Formula; Space group; Method; G [GPa]; Young's modulus E [GPa]; lab value
ThSbTe; P4/nmm; r²SCAN+rVV10; 36; 94; -
B2 ScAl; Pm-3m; r2SCAN; 47; 119; -
LiSm2OsO6; P21/c; r2SCAN; 64; 165; -
ZrMo7; P4/mmm; r2SCAN; 101; 267; -
PrTl2; Cmmm; r2SCAN; 26; 66; -
Ag2CdSiS4; I-4; r2SCAN; 15; 43; -
Cs2Sb3Te6; C2/m; r²SCAN+rVV10; 11; 29; -
chalcopyrite CuBSe2; I-42d; r²SCAN+rVV10; 55; 139; -
Rb3TbI6; C2; r²SCAN+rVV10; 3; 9; -
Nd2HgO4; C2/m; r²SCAN+rVV10; 45; 120; -
SiSe2; P21/c; r²SCAN+D4; 8; 20; -
MgAl6O10; Cm; r2SCAN; 112; 286; -
LiCeTiO4; P4/nmm; r2SCAN; 57; 148; -
A15 V3Si; -; r2SCAN; 87; 228; Young's modulus 213 GPa (ultrasonic)
Sc2Ni2Cu; Immm; r²SCAN+rVV10; 36; 97; -
SrAuO2; C2/m; r2SCAN; 35; 93; -
Rb2Al2Sb2O7; P-3m1; r²SCAN+rVV10; 28; 71; -
Ag5SbS4; Cc; r²SCAN+rVV10; 14; 37; -
RaSiO3; R-3m; r2SCAN; 85; 211; -
SrRhBi2; Immm; r²SCAN+rVV10; 24; 65; -
BaAg2O4; I41/a; r²SCAN+U; 31; 83; -
Zn2Sn2As3P; C2; r²SCAN+rVV10; 38; 95; -
Bi4Te5S; Cm; r²SCAN+rVV10; 18; 45; -
Bi4As3Se; Pm; PBEsol; 18; 48; -
Hg4Se3S; P3221; r2SCAN; 10; 26; -
D022 NbAl3; -; r²SCAN+rVV10; 116; 273; -
CuNbO3F; P-1; r²SCAN+U; 51; 131; -
YNiAl2; Cmcm; r2SCAN; 65; 158; -
pyrochlore Y2Hf2O7; Fd-3m; r²SCAN+rVV10; 104; 263; -
Ba2Ir3O8; C2/m; r2SCAN; 34; 94; -
tetragonal HgO; -; r2SCAN; 12; 36; -
Ti4Rh7Ge6; Im-3m; r2SCAN; 89; 230; -